According to MACE-MPA-0 (machine-learned potential), CuNb2O6 [P-1] (remark: not the ground state) has a volume of 13.0 Å³/atom. Measurements on CuNb2O6 (Pbcn) find a volume of 11.26 Å³/atom (diffraction). At the DFT (r2SCAN) level, Pd3PtAl8 [Pm-3m] (remark: doubtful) shows a density of states within about 0.4 eV of the Fermi level of 0.318 states/eV per atom. At the HSEsol+SOC level, MoPtAl2 [P4/mmm] ((001)-plane biaxial strain: -3%, cell clamped out of plane) shows a calculated band gap of 0.00 eV. At the WC level, CoNi2Ga [P4/mmm] (-3% uniaxial deformation along [001]) shows a net moment of 0.48 μB/atom. At the PBEsol+D3(BJ) level, CdZnSSe [Cm] (remark: doubtful: it includes the strain energy of another functional's geometry) shows an energy of formation of -0.61 eV/atom. According to r²SCAN+D3(BJ), HgGaBr4 [P-1] has a volume of 31.3 Å³/atom. According to hybrid DFT (HSE06), Ga2PSb [C2/m] (remark: without LO-TO splitting) has a top optical phonon of 177 cm-1. According to DFT (LDA), tetragonal CHN (at 3 GPa) (remark: without LO-TO splitting) has a top optical phonon of 2822 cm-1. According to DFT (r2SCAN), L12 TiCo3 (biaxially strained by -1.5% in the (001) plane) (remark: doubtful) has a volume of 11.5 Å³/atom. Experiment gives unstrained TiCo3 (Pm-3m) a volume of 11.38 Å³/atom (diffraction). At the DFT (r2SCAN) level, CdP2 (cadmium diphosphide) [I4_122] shows a shear modulus (Hill average) of 28.72 GPa, a Young's modulus (Hill average) of 73.01 GPa, an elastic constant C11 of 64.76 GPa, an elastic constant C12 of 45.85 GPa, an elastic constant C13 of 37.71 GPa and an elastic constant C33 of 116.0 GPa. According to DFT (PBEsol), Mg2LaAg2 [I4/mmm] has a resistivity times mean free path, ρλ (along c) of 11.47 10⁻¹⁶ Ω m². According to DFT (r2SCAN), Sc2WMo [P4mm] has an energy of formation of 0.05 eV/atom. At the DFT (r2SCAN) level, Mg2HgZn2Se5 [I-4m2] (at 2 GPa) shows a calculated smallest direct gap of 1.507 eV. At the DFT (PBEsol) level, RuLiZn2 [P4/mmm] (remark: doubtful) shows a mean Fermi velocity of 5.037 10⁵ m/s. According to HSE06+D3, 3R-molybdenum(IV) selenide (-3% uniaxial deformation along [11-20]) has a lattice constant a of 3.257 Å, a lattice constant c of 19.75 Å, a density of 7.102 g/cm³, a mean distance to the nearest neighbour of 2.490 Å, a shortest distance from Se to its first shell of neighbours of 2.490 Å and a longest distance from Se to its first shell of neighbours of 2.515 Å. When unstrained MoSe2 (2H, P63/mmc) is measured, the density is 6.9 g/cm³. When unstrained MoSe2 (3-layer polytype, R3m) is measured, a = 3.292, c = 19.392 Å (powder). According to hybrid DFT (HSE06), Zn3STe2 [Imm2] has a calculated smallest direct gap of 2.044 eV. At the N12 level, TiRh4Al3 [P4/mmm] shows a volume of 13.5 Å³/atom. At the DFT (r2SCAN) level, zinc-blende aluminium arsenide (biaxially strained by +2% in the (111) plane) shows a static permittivity of 10.5. In the lab, unstrained AlAs (zincblende, F-43m) shows a static permittivity of 10.1 (298 K). At the hybrid DFT (HSE06) level, Sr4CdHgAs4 [Cm] shows a lowest optical phonon at the zone centre (negative if imaginary) of 48.13 cm⁻¹. According to DFT (PBEsol), KMgRhCl6 [P312] has a bulk modulus of 20 GPa. At the hybrid DFT (HSE06) level, Pb4Cd2Se5Te [P-3m1] (remark: doubtful: it includes the strain energy of another functional's geometry) shows an energy of formation of -0.57 eV/atom. According to DFT (PBEsol), MoNi4 [R-3m] has a net moment of 0.32 μB/atom. According to DFT (PBEsol), Zr2VAlN2 [Imm2] (on the lattice of Ti2VAlN2) (remark: doubtful: the average over energy may be far from the value at the Fermi level itself, and can even change the other way) has a density of states within about 0.2 eV of the Fermi level of 0.585 states/eV per atom. At the DFT (r2SCAN) level, TiRuNiZn [Pmmm] (lattice parameters set to ScRuNiZn values) shows a mean Fermi velocity of 3.346 10⁵ m/s, a largest spin moment on one atom of 0.000 μB, a Drude plasma energy (mean over directions) of 2.448 eV and a resistivity times mean free path, ρλ (mean over directions) of 35.18 10⁻¹⁶ Ω m².